Simulation summary

Formula, Space group, Case, Method, Remark, Result, experiment
ZnHfZrN3, "Cm, No. 8", -, DFT-r2SCAN, -, formation energy from the elements -1.37 eV atom⁻¹, -
Dy5Mo(BO3)6, P-3, -, DFT-r2SCAN, -, V/N 11.5 Å³ per atom, -
ZrIrSb, F-43m, (100) surface, r2SCAN+rVV10, -, E_surf 2.23 J/m2, -
Ni7Si, "Fm-3m, No. 225", -, DFT-PBEsol, -, bulk elastic modulus 236 GPa, -
K2SbOF5, P31, -, "derived from HSE06, and from the study of self-trapping (r2SCAN+rVV10, with the carrier's self-interaction removed), with any spin-orbit correction", -, calculated band gap (including any spin-orbit correction) minus the self-trapped hole level depth 1.99 eV, -
Li17MnTiTa17O36, Cm, -, DFT-r2SCAN, the magnetic order is undecided, largest local moment 3.55 μB, -
ScHf3Ti5, "P-62m, No. 189", species: CH4 O2, DFT-r2SCAN, -, exothermicity of the CH4 uptake reaction 5.55 eV per molecule; first-step CH4 uptake by mass 0.90 %; exothermicity of the O2 uptake reaction 12.86 eV per molecule; first-step O2 uptake by mass 2.6 %, -
BeSc2Te4, "Fd-3m, No. 227", -, r2SCAN+rVV10, -, V/N 27.6 Å³ per atom, -
ordered Ga0.25Al0.75N, "Pmn2_1, No. 31", -, r2SCAN+rVV10, -, formation energy from the elements -1.43 eV atom⁻¹, -
Ba6BiAl(BO3)6, "R-3, No. 148", -, r2SCAN+rVV10, -, calculated E_gap 4.50 eV, -
Nb2Cr3Ni7P11S2, P3m1, -, DFT-r2SCAN, -, magnetization M 0.00 μB per atom, -
TaC, "P6_3/mmc, No. 194", -, DFT-r2SCAN, -, V/N 11.3 Å³ per atom, TaC (Fm-3m): volume 11.04 Å³/atom (diffraction)